## Ta2WMoSe8 [P3m1, No. 156]
DFT-LDA results
remark: doubtful: it includes the strain energy of another functional's geometry
energy of formation: -0.7 eV/atom

## Mo2N [I41/amd]
PET-MAD-S 1.6 (machine-learned potential) results
energy of formation: -0.3 eV/atom
measured: formation enthalpy = -81.9 kJ/mol (at 298 K, by combustion calorimetry)